r²SCAN gives L12 PtFe3 a mean E_vac for a set of vacancies of 1.57 eV.
r²SCAN gives the (010) face of orthorhombic InAgGeS4 [Pnma] an ionization potential (IP) of 6.24 eV.
r²SCAN predicts that the (311) face of cubic MgTb2S4 [Fd-3m] has a specific surface energy of 0.79 J m-2.
r²SCAN gives hexagonal ordered GeTe0.5Se0.5 [P6_3mc] an average volume per atom of 27.3 Å3/atom.
r2SCAN+U predicts that Mg8CdMo15O32 [Cm] has a shear elastic modulus of 45 GPa and a tensile modulus of 124 GPa.
r2SCAN+U+rVV10 gives the (010) face of monoclinic Cu19O10 [P2/m] a specific surface energy of 0.83 J m-2.
r²SCAN predicts that orthorhombic In2Ba2O5 [Pbam] has a shear elastic modulus of 39 GPa and a tensile modulus of 103 GPa.
r²SCAN gives tetragonal Pd9Co4Fe3Mn2 [P4/mmm] a formation enthalpy of -0.15 eV atom⁻¹.
r²SCAN gives Ba6Ti4Nb4O19 [Fmm2] (temperature: 1000, phases: crystal) a volume of the crystal at 1000 K from ab initio molecular dynamics of 14.18 Å3/atom.
r2SCAN+U gives orthorhombic V2Cr2AlLiO8 [Imm2] an average volume per atom of 10.0 Å3/atom.
LDA predicts that Ir3Sn7 [Im-3m] has an average volume per atom of 20.2 Å3/atom. As measured, it has a volume of 20.45 Å³/atom (diffraction).
band alignment (HSE06, as a correction to r2SCAN+rVV10) gives the (0001) face of rhombohedral WLa6O12 [R-3] (against: Si) a HSE06 electron injection barrier from silicon at the most stable face of 2.50 eV, a HSE06 valence band offset Ev(Si) − Ev(material) for the most stable surface of 0.93 eV and a min(CBO, VBO) vs. Si (HSE06) of 0.93 eV.
r²SCAN gives orthorhombic OsRu2Zr3B3 [Pmma] (species: Cu O2) a negative of the reaction energy with solid Cu of 0.00 eV per Cu atom, a relative mass increase Δm/m0 for the first Cu uptake step of 0.0 %, an energy release (−ΔE) on reactive uptake of O2 of 9.98 eV per molecule and a gravimetric O2 uptake in the first step of 1.0 %.
an estimate of Ce³⁺'s light (r2SCAN+U ΔSCF and a learned potential's force constants, scaled to measurement) gives orthorhombic Sr2Si5N8 [Pnma] a predicted energy of the 5d–4f luminescence of Ce³⁺ of 2.45 eV.
r2SCAN+rVV10 predicts that orthorhombic Zn3SrO4 [Cmc2_1] has a formation enthalpy of -1.95 eV atom⁻¹.
r2SCAN+U+rVV10 gives trigonal NiMgO3 [P-31c] a crystallographic density Dx of 4.71 g/cc and a formation energy ΔEcp relative to the most competing phases of 92 meV/atom.
r²SCAN gives cubic Sn4Co3Sc9 [Pm-3m] a formation enthalpy of -0.43 eV atom⁻¹.
r²SCAN predicts that Zr19N20 [P-3m1] has an average volume per atom of 12.2 Å3/atom.
r²SCAN predicts that Zr2TaC2Sb2 [R-3m] has a calculated band-gap energy of 0.00 eV.
r²SCAN gives triclinic Zn4Ru30MgSi [P-1] an average volume per atom of 13.7 Å3/atom.
r2SCAN+rVV10 predicts that Ac3MgIr [Imm2] has a bulk modulus B of 43 GPa.
r2SCAN+D4 predicts that orthorhombic TaSe2 [Pmma] has a shear elastic modulus of 18 GPa and a tensile modulus of 44 GPa.
r²SCAN predicts that Tb6Mg23 [Fm-3m] (remark: 4f moments left out) has a magnetic moment of 0.00 μB/atom.
r2SCAN, averaged at 300 K, over all directions gives tetragonal BeLi2GeS4 [I-4] a direction-averaged hole mass of 0.87 m0.
r²SCAN predicts that the (112) face of tetragonal MnCoN2 [I-42d] (slab: large) has a r2SCAN-calculated hydrogen adsorption energy ΔE_H of 0.01 eV, a r2SCAN-calculated sulfur adsorption energy ΔE_S of -1.63 eV and an E_ads(H) − E_ads(S) (r2SCAN) of 1.65 eV.
r²SCAN gives monoclinic Ga12O17 [C2/m] a crystallographic density Dx of 5.54 g/cc, a formation energy ΔEcp relative to the most competing phases of 39 meV/atom and a cohesive energy of the solid of 4.84 eV atom⁻¹.
r²SCAN predicts that orthorhombic GaCsSb4 [Pnma] has a magnetic moment of 0.00 μB/atom.
r2SCAN+U predicts that triclinic Fe5MgO9 [P-1] has a formation enthalpy of -1.78 eV atom⁻¹.
r2SCAN+rVV10 predicts that orthorhombic TaPb3F11 [Cmcm] has a calculated band-gap energy of 5.44 eV.
r²SCAN gives the (101) face of monoclinic Ba4GeO3 [P2_1/m] (remark: on (101), with the saddle 0.36 eV below the gas) an activation barrier Ea for dissociative adsorption of NH3(g) calculated with the r2SCAN functional of 0.00 eV.
r²SCAN predicts that orthorhombic Co2Fe39WSi12As4 [Cmm2] has a bulk modulus B of 153 GPa.
r2SCAN+U gives rhombohedral CrFeO3 [R3c] an average volume per atom of 9.9 Å3/atom.